HSE06+D3 gives CsLa2Br4Cl in I4/mcm a volume of 30.8 Å3/atom. r²SCAN gives CsLiO in I4/mmm an E_form of -1.44 eV atom⁻¹. r2SCAN+rVV10 gives Cs2TlBiI6 in C2/m a calculated density of 5.03 g/cm³, an energy relative to the most stable decomposition products of 26 meV per atom and an atomisation energy per atom of 2.59 eV atom⁻¹. r²SCAN predicts that K3P in P63/mmc has a r2SCAN electronic dielectric constant of 5.77. r²SCAN predicts that Cs2Ca3Br8 in R-3m has a calculated density of 2.90 g/cm³, an energy relative to the most stable decomposition products of 85 meV per atom and an atomisation energy per atom of 3.59 eV atom⁻¹. r2SCAN+rVV10 predicts that Cs7Bi5Sb6 in R-3m has a magnetization M of 0.00 μB per atom. Experiment gives NdAuSb (P63/mmc) a volume of 24.94 Å³/atom (295 K, diffraction). GGA-PBE gives NdAuSb in P63/mmc a volume of 26.2 Å3/atom. When IrO2 (P42/mnm) is measured, the density is 11.72 g/cm³ (tetragonal). GGA-PBEsol predicts that rutile-type IrO2 has a calculated density of 11.81 g/cm³ and an electronic density of states at the Fermi level N(EF) of 0.46 per eV per atom. r²SCAN predicts that PdHg in P213 has a magnetization M of 0.00 μB per atom. r2SCAN+rVV10 gives Mn2O3(OH) in Pmn21 a modulus of rigidity of 43 GPa and a Young's modulus E of 115 GPa. r²SCAN gives K2Pd2Sn in Immm an E_form of -0.24 eV atom⁻¹. r²SCAN gives Cs2CdTl7 in P4mm a volume of 36.2 Å3/atom.